Calculations on TiSi2-type Al2Ru (biaxially strained by -2% in the (001) plane) with r2SCAN yield a lattice constant a of 4.612 Å, a lattice constant b of 7.820 Å, a lattice constant c of 8.870 Å, a density of 6.438 g/cm³, a mean distance to the nearest neighbour of 2.577 Å and a shortest distance from Ru to its first shell of neighbours of 2.577 Å. In experiments on Al2Ru (orthorhombic TiSi2 type, Fddd), a = 8.011, b = 4.716, c = 8.788 Å (ceramic, powder XRD, on the paper's own axes). In experiments on unstrained Al2Ru (Fddd), the density is 6.206 g/cm³ (X-ray).